First-principles data

Within DFT-r2SCAN, chalcopyrite AgAlS2 (I-42d) is found to have a volume of 21.2 Å³ per atom. Experiment gives it a volume of 20.80 Å³/atom (diffraction).